Ba3MoO6 in C2/m; PBE0+SOC; calculated E_gap 4.06 eV
Ba2La2O5 in C2/m; DD-r²SCANH; calculated E_gap 5.04 eV
CsRbMg3SiAs4 in P2; PBEsol+D3(BJ); calculated E_gap 0.98 eV
LiSr2CuO4 in P4/mmm; r²SCAN+D4; calculated E_gap 0.59 eV
BeCd3Te4 in Amm2; DFT-HSE06; calculated E_gap 1.84 eV
HfMo2N in Cmmm, at the lattice parameters of HfTi2N; DFT-HSE06; calculated E_gap 0.00 eV
NiPt5Fe2 in I4/mmm; DFT-r2SCAN; calculated E_gap 0.00 eV
selenium oxydifluoride in Pca21; DD-RSH-CAM; calculated E_gap 8.16 eV
Cs2H2SSe in Pm; optB88-vdW (remark: doubtful: it relaxed to a cell whose proportions differ from the given one's by over 8%); calculated E_gap 2.83 eV
rock salt hafnium mononitride in Fm-3m, biaxially strained by +2% in the (111) plane, cell otherwise fixed; DFT-HSE06; calculated E_gap 0.00 eV; vs observed: unstrained HfN (Fm-3m): band gap = 0 eV (a metal, no gap)
BaSnO3 in R-3c; DFT-PBEsol; calculated E_gap 0.90 eV; vs observed: BaSnO3 (cubic perovskite, Pm-3m): band gap = 3.17 eV (single crystal, 5 K, optical absorption)
CuAlCOCl4 in P-1, under uniaxial strain of +0.5% in the [100] direction; HSE06+D3(BJ) (remark: doubtful: the cell may not be fully relaxed); calculated E_gap 5.53 eV
CaPtSiGe2 in I4mm, +1.2% biaxial strain in the (110) plane; DFT-HSE06; calculated E_gap 0.00 eV
orthorhombic bismuth triselenide in Pnma; rVV10; calculated E_gap 0.84 eV; vs observed: Bi2Se3 (tetradymite type, R-3m): band gap = 0.28 eV
VSn in I4/mmm; HSE03; calculated E_gap 0.00 eV
La2TiO5 in Cmcm; DD-r²SCANH; calculated E_gap 5.51 eV